{"formula": "Na2LiOCl", "sg": "P4/mmm", "xc": "PET-MAD-S 1.6 (machine-learned potential)", "Voigt–Reuss–Hill shear modulus [GPa]": 37.13, "modulus of elasticity (Hill average) [GPa]": 86.35, "elastic stiffness coefficient c11 [GPa]": 93.08, "elastic stiffness coefficient c12 [GPa]": 13.55, "elastic stiffness coefficient c13 [GPa]": 12.03, "elastic stiffness coefficient c33 [GPa]": 125.7}
{"formula": "hexagonal YHCl2", "sg": "P6_3/mmc, #194", "xc": "r2SCAN+D3(BJ)", "formation energy per atom [eV atom⁻¹]": -2.12}
{"formula": "orthorhombic CoPtCu", "sg": "Imm2, #44", "xc": "EAM (force field)", "lowest optical phonon frequency at Γ (imaginary shown as negative) [cm^-1]": 113.6}
{"formula": "NbCoGa2", "sg": "P4/mmm", "case": "on the lattice of VCoGa2", "xc": "HISS", "calculated VBM–CBM gap [eV]": 0.00}
{"formula": "tetragonal Cs2Rb2OAt2", "sg": "I4/mmm, #139", "xc": "SG4", "remark": "doubtful", "average high-frequency dielectric constant": 3.313, "orientationally averaged refractive index in the long-wavelength limit": 1.820}
{"formula": "Cu2ZrBi2", "sg": "P-3m1", "xc": "LDA", "V/N [Å3/atom]": 22.3}
{"formula": "FeAlF5", "sg": "Immm", "xc": "MN15", "magnetic moment [μB per atom]": 0.57}
{"formula": "tetragonal Na2AgAsS4", "sg": "I-4, #82", "xc": "r2SCAN+D3(BJ)", "lowest optical phonon frequency at Γ (imaginary shown as negative) [cm^-1]": 26.16, "average high-frequency dielectric constant": 5.033, "orientationally averaged refractive index in the long-wavelength limit": 2.243}
{"formula": "orthorhombic Zr3NiO", "sg": "Cmcm, #63", "case": "-1% (001) biaxial strain", "xc": "HISS", "calculated VBM–CBM gap [eV]": 0.00}
{"formula": "yttrium monoaluminate perovskite", "case": "at 6 gigapascals", "xc": "r2SCAN", "lowest optical phonon frequency at Γ (imaginary shown as negative) [cm^-1]": 136.2, "average high-frequency dielectric constant": 3.850, "orientationally averaged refractive index in the long-wavelength limit": 1.962, "expt.": "YAlO3 (Pnma) at ambient pressure: refractive index 1.938 (at 589 nm); YAlO3 (orthorhombic distorted perovskite (Pbnm), Pnma) at ambient pressure: electronic permittivity 3.677 (single crystal, along a, 300 K, spectroscopic ellipsometry)"}
{"formula": "Cd2Ag3", "sg": "Immm", "case": "-1.5% uniaxial strain along [001]", "xc": "PET-OMat-S (machine-learned potential)", "E(ε) − E(0) [meV per atom]": 0.677, "uniaxial stress (tension positive) [GPa]": -0.799}
{"formula": "tetragonal Ti5Co", "sg": "P4/mmm, #123", "xc": "PET-OMat-S (machine-learned potential)", "lowest optical phonon frequency at Γ (imaginary shown as negative) [cm^-1]": 93.43}
{"formula": "PdCoO2 delafossite", "case": "[0001] axis strained uniaxially by +1%", "xc": "r2SCAN", "remark": "doubtful: two programs disagree under PBEsol", "ħω_p,c [eV]": 0.269, "c-axis resistivity scaling figure of merit (ρ0λ) [10⁻¹⁶ Ω m²]": 4320, "expt.": "PdCoO2 (R-3m): plasma energy 0.285 eV (along c, at room temperature, from a fit to reflectance spectra, on a single crystal)"}
{"formula": "Ir2PtNiAl2", "sg": "P4mm", "xc": "r2SCAN", "volumetric mass density [g/cm³]": 14.41, "nearest-neighbor distance averaged over all atoms [Å]": 2.513, "cell length a [Å]": 2.922, "unit-cell parameter c [Å]": 9.339, "average first-shell bond length around the Ir site [Å]": 2.704}
{"formula": "orthorhombic PbCd3Se2Te2", "sg": "Amm2, #38", "xc": "PBEsol", "remark": "doubtful", "average high-frequency dielectric constant": 10.24, "orientationally averaged refractive index in the long-wavelength limit": 3.201}
{"formula": "rhombohedral ordered Zr0.5Hf0.5N", "sg": "R-3m, #166", "xc": "PBEsol", "V/N [Å3/atom]": 11.6}